compound; space group; system; theory; remark; result; experiment
In4Al3N2Sb5; R3m; -; TASK; -; theoretical bandgap 0.00 eV; -
NbVS2Se2; P-3m1; -; rVV10; -; minimum optical phonon frequency ω_min at the Γ point (imaginary modes negative) 30.53 cm⁻¹; -
La5ScSb6; C2/m; -; DFT (PBEsol); -; formation energy from the elements -1.17 eV/atom; -
L12 TiPd3; -; -1% isotropic strain within the (111) plane; DFT-LDA; -; "density of states within about 0.2 eV of the Fermi energy 0.594 states/eV per atom; Fermi velocity averaged over the Fermi surface 2.016 10⁵ m/s; elastic strain energy 4.372 meV per atom; mean in-plane stress (negative in compression) -5.081 GPa"; -
NbPtS3Se; P3m1; -; vdW-DF; doubtful: it includes the strain energy of another functional's geometry; formation energy from the elements -0.72 eV/atom; -
Pb2ZrSnO6; Pmm2; +2% isotropic strain within the (001) plane; DD-RSH-CAM; -; theoretical E_g^dir 4.521 eV; -
AgCd2GaS4; Pm; -; MS-PBEl; -; volume 24.3 Å³ per atom; AgCd2GaS4 (Pmn21): volume = 23.30 Å³/atom (293 K, diffraction)
CrBi3Se6S2; C2/m; -; r2SCAN+rVV10; -; mean distance between the bismuth site and the 6 closest atoms 2.860 angstrom; -
RbLaS2; P6_3/mmc; -; r2SCANh; -; theoretical bandgap 3.60 eV; RbLaS2 (R-3m): band gap = 3.84 eV (doped, band edge in photoluminescence excitation)
CdHg2S3; Cc; -; DFT (PBEsol); -; volume 25.3 Å³ per atom; -
ScMn2; Fd-3m; -; HSE06 hybrid DFT; "doubtful: the cell isn't fully relaxed; without LO-TO splitting"; maximum zone-center phonon frequency (no LO-TO splitting) 384 cm⁻¹; -
Sr5Cu; P4/mmm; -; HSE06 hybrid DFT; without LO-TO splitting; maximum zone-center phonon frequency (no LO-TO splitting) 108 cm⁻¹; -
CoNi7Si2Ge2; Pm; -1% biaxial strain in the (010) plane; DFT (PBEsol); -; volume 10.9 Å³ per atom; -
BaCaRu2O6; P3m1; -; TPSS; doubtful: it includes the strain energy of another functional's geometry; formation energy from the elements -1.77 eV/atom; -
Cu3Ge; Pm-3m; -; DFT (PBEsol); -; "density of states within about 0.2 eV of the Fermi energy 0.310 states/eV per atom; Fermi velocity averaged over the Fermi surface 9.869 10⁵ m/s"; -
Cs4KCuO2Se; P4/mmm; -; SevenNet-l3i5 (machine-learned potential); -; bulk modulus 20 GPa; -
Mn2Rh3As; P-3m1; -; r2SCAN meta-GGA; -; magnetic moment 1.67 μB per atom; -
Pt5S8Se2; P-3m1; -; DFT-LDA; doubtful: it includes the strain energy of another functional's geometry; formation energy from the elements -0.49 eV/atom; -
Y4CuZn; P4/mmm; at the lattice parameters of Y4AgZn; r2SCAN meta-GGA; -; "mean nearest-neighbour distance 3.059 angstrom; mean distance between the copper site and the 8 closest atoms 3.041 angstrom"; -
Pt2CoNiAl6; Pm; +4.5% isotropic strain within the (001) plane; r2SCAN meta-GGA; -; "a 5.282 angstrom; unit-cell edge length b 4.280 angstrom; lattice parameter c 6.883 angstrom; calculated density 7.145 g/cm³; mean nearest-neighbour distance 2.469 angstrom; smallest first-neighbour distance of platinum 2.543 angstrom"; -
CaCdPH; R-3m; -; HSE06 hybrid DFT; -; conduction-band effective mass 0.46 m_e; -
Mn3FeV2Al2; Fmmm; -; DFT (PBEsol); doubtful; "density of states within about 0.2 eV of the Fermi energy 0.720 states/eV per atom; DOS spin polarization near E_F -80.21 %; isotropic shear modulus μ (Hill approximation) 121.3 GPa; isotropic Young's modulus in the Voigt–Reuss–Hill (VRH) scheme 305.2 GPa; maximum site-projected spin moment 1.282 μ_B; isotropic Poisson ratio (VRH) 0.258"; -
Fe3Mn2; I4/mmm; -; PET-OMat-S (machine-learned potential); -; volume 11.3 Å³ per atom; -
GeTe; I4/mmm; -; rVV10; -; "density of states within about 0.2 eV of the Fermi energy 0.163 states/eV per atom; Fermi velocity averaged over the Fermi surface 7.624 10⁵ m/s"; -